How well do first-principles methods describe PrBi2O4Cl (P4/mmm)?

Volume. Calculations give 17.69 Å³/atom with r2SCAN, 17.36 Å³/atom with r2SCAN+rVV10, 18.24 Å³/atom with MACE-MPA-0 (machine-learned potential), 16.83 Å³/atom with PBEsol and 17.32 Å³/atom with vdW-DF-cx. Experiment gives 17.28 Å³/atom (diffraction).

Lattice constant c. Calculations give 8.779 Å with PBEsol. Measurements give 9.002 Å (diffraction).

Lattice constant a. Calculations give 3.916 Å with PBEsol. Experiment gives 3.918 Å (diffraction).